Computed values

DFT-PBEsol gives TaNbCo<sub>2</sub>Si<sub>2</sub> (P-4m2) a lowest optical phonon at the zone centre (negative if imaginary) of 149.2 cm⁻¹.
DFT (r2SCAN) predicts that BaIn<sub>2</sub> (Imma) ((001)-plane biaxial strain: +0.75%) has a lattice constant a of 5.316 Å, a lattice constant b of 8.675 Å, a lattice constant c of 8.560 Å, a density of 6.174 g/cm³, a mean distance to the nearest neighbour of 3.187 Å and a shortest distance from Ba to its first shell of neighbours of 3.563 Å.
DFT-PBEsol gives Sc<sub>3</sub>CuAl<sub>3</sub>Si<sub>2</sub> (P-62m) (remark: without LO-TO splitting) a highest zone-center phonon frequency of 357 cm⁻¹.
DFT-PBEsol gives Pb<sub>2</sub>SeTe (I-42d) a formation energy of -0.18 eV per atom.
PET-MAD-S 1.6 (machine-learned potential) predicts that WRuPtPd (Pmmm) has a shear modulus (Hill average) of 135.6 GPa, a Young's modulus (Hill average) of 346.7 GPa, a Poisson's ratio (Hill average) of 0.279, a longitudinal speed of sound in a polycrystal of 5.161 km/s, a transverse speed of sound in a polycrystal of 2.860 km/s and an elastic Debye temperature of 387.3 K.
DFT-PBEsol gives In<sub>2</sub>SSe<sub>2</sub> (C2/m) a theoretical smallest direct gap of 0.587 eV.
PET-MAD-S 1.6 (machine-learned potential) predicts that K<sub>4</sub>Cu<sub>4</sub>Se<sub>3</sub>S (Imm2) has a transverse speed of sound in a polycrystal of 2.517 km/s and an elastic Debye temperature of 289.4 K.
WC gives Mg<sub>2</sub>LaNbO<sub>6</sub> (I4/m) (remark: doubtful) a hole mass (harmonic mean over directions) of 1.342 m_e.
DFT (r2SCAN) gives Sc<sub>2</sub>VZnN (P4/mmm) a net magnetic moment of 0.34 μB per atom.
AM05 predicts that HfTi2Ru3Fe3Ge3 (Imm2) (remark: doubtful: the gap is so narrow that the bands may be crossed or inverted) has a theoretical band gap of 0.03 eV.
DD-PBE0 gives ScBi<sub>3</sub>Se<sub>4</sub>Te<sub>2</sub> (Cm) a theoretical band gap of 1.00 eV.
DFT (r2SCAN) gives Au2Al (C2/m) a density of states within about 0.2 eV of the Fermi level of 0.229 states/eV per atom.
r2SCAN+rVV10 gives Cu<sub>2</sub>CdSnSSe<sub>3</sub> (Cm) (+1% axial strain in the [010] direction) an energy relative to the unstrained cell of 0.499 meV/atom and a uniaxial stress, positive in tension of 0.683 GPa.
PET-OMat-S (machine-learned potential) predicts that Li3NbO4 (I-42m) has a lowest optical phonon at the zone centre (negative if imaginary) of 245.3 cm⁻¹.
DFT (r2SCAN) predicts that ZnCd<sub>4</sub>In<sub>2</sub>S<sub>8</sub> (I-4m2) has a volume of 24.7 Å³ per atom.
PBE0 predicts that Al4NPAs2 (I-4) has a theoretical smallest direct gap of 2.307 eV.
DFT (r2SCAN) predicts that WC-type MoN (+2.4% shear deformation between [11-20] and [0001]) has a lowest optical phonon at the zone centre (negative if imaginary) of 468.3 cm⁻¹.
hybrid DFT (HSE06) predicts that InHfZn (I4mm) has a density of states within about 0.2 eV of the Fermi level of 0.441 states/eV per atom and a mean Fermi velocity of 6.331 10⁵ m/s.
DFT (r2SCAN) gives LaYO3 (P21/m) a volume of 18.7 Å³ per atom.
DFT (LDA) predicts that GaBAs<sub>2</sub> (P-4m2) (pressure: 12 GPa) has a theoretical band gap of 0.25 eV.
DFT (r2SCAN) predicts that Li<sub>2</sub>RhSb (F-43m) (remark: doubtful: two programs disagree under PBEsol) has a resistivity at 300 K of 15.7 μΩ cm.
DFT (r2SCAN) predicts that HgCd<sub>2</sub>SSe<sub>2</sub> (P3m1) has a formation energy of -0.47 eV per atom.
mBEEF predicts that MgYAuAg (F-43m) has a formation energy of -0.68 eV per atom.
SOGGA gives Sn<sub>2</sub>PbSTe<sub>2</sub> (Cm) a volume of 28.6 Å³ per atom.
GFN1-xTB (tight binding) predicts that anatase (TiO<sub>2</sub>) (remark: without LO-TO splitting) has a highest zone-center phonon frequency of 535 cm⁻¹. Experimentally, it has a highest zone-centre phonon of 639 cm⁻¹ (anatase, powder, Raman).
DFT (r2SCAN) predicts that Pd<sub>5</sub>Pb (R32) has a volume of 16.2 Å³ per atom.
hybrid DFT (HSE06) predicts that Pb<sub>4</sub>GeSn<sub>3</sub> (P2) has a theoretical band gap of 0.00 eV.
hybrid DFT (HSE06) predicts that CaCdCu<sub>4</sub>O<sub>6</sub> (Pmm2) (under biaxial strain of +3% in the (100) plane, other dimensions fixed) has a density of states within about 0.4 eV of the Fermi level of 0.210 states/eV per atom, an energy relative to the unstrained cell of 10.19 meV/atom and a mean in-plane stress, positive in tension of 4.307 GPa.
BLYP predicts that IrCuGa<sub>4</sub> (P4/mmm) has a volume of 18.5 Å³ per atom.
r2SCAN+D3(BJ) predicts that Hf<sub>2</sub>SnPtSe<sub>8</sub> (P2/m) (+2.4% axial strain in the [100] direction) has a density of states within about 0.4 eV of the Fermi level of 0.211 states/eV per atom, an energy relative to the unstrained cell of 3.403 meV/atom and a uniaxial stress, positive in tension of 1.950 GPa.
MACE-MPA-0+D3(BJ) (machine-learned potential) predicts that HgMgZnS<sub>2</sub>Se (Pm) has a volume of 23.6 Å³ per atom.
DFT (LDA) gives CuAg<sub>3</sub>Br<sub>4</sub>Cl<sub>4</sub> (C2/m) a net magnetic moment of 0.00 μB per atom.